Crystal; Symmetry; System; Method; Remark; Result; experiment
ordered Al₀.₇₅In₀.₂₅As; P-43m; -1% [110] uniaxial strain; DFT (PBE); doubtful; "mean high-frequency relative permittivity 10.75; direction-averaged n(0) 3.279"; -
Ag₃In; P-3m1; (0001) biaxial strain, ε = +1.2%; DFT (r2SCAN); -; V/N 19.2 Å3/atom; unstrained Ag3In (Pm-3m): volume 17.79 Å³/atom (diffraction)
Sc₂GaAlN₄; P4/mmm; -; DFT (PBEsol); -; "crystallographic density Dx 4.935 g/cm³; avg. NN distance rNN 2.137 angstrom; length of lattice vector a 3.060 angstrom; c-axis length 8.717 angstrom; mean distance between the gallium site and the 6 closest atoms 2.194 angstrom"; -
Ba₂ZrTiO₆; P4/mmm; uniaxial ε_[110] = +3%, ε⊥ = 0; DFT (PBEsol); -; "strain energy per atom 10.53 meV per atom; uniaxial stress (+ tensile, − compressive) 8.420 GPa"; -
B2 cobalt monosilicide; -; -; DFT (LDA); -; V/N 10.2 Å3/atom; -
Pb2ZrHfO6; P4/mmm; at 9 GPa; DFT (PBE); doubtful; directionally averaged hole effective mass (harmonic mean) 0.463 m₀; -
RbFeGeO4; Pnma; -; DFT (r2SCAN); -; net spin moment 0.00 μ_B/atom; -
Cs₂AgNi₃F₁₂; R-3m; -; DFT (r2SCAN); -; net spin moment 0.17 μ_B/atom; -
chromium(III) oxychloride; -; 2D sheet; DFT (r2SCAN); -; wavenumber of the lowest-lying optical phonon at the Brillouin zone centre (negative if imaginary) 92.95 cm⁻¹; -
YIn2N3; Immm; -; DFT (PBEsol); doubtful; "mean high-frequency relative permittivity 10.04; direction-averaged n(0) 3.168"; -
ordered CuSe₀.₅Te₀.₅; P-6m2; -; PET-OMAD-S (machine-learned potential); without LO-TO splitting; top zone-centre optical mode 186 cm⁻¹; -
V2NbTa2C5; Cm; -; PET-MAD-S 1.6 (machine-learned potential); -; V/N 10.4 Å3/atom; -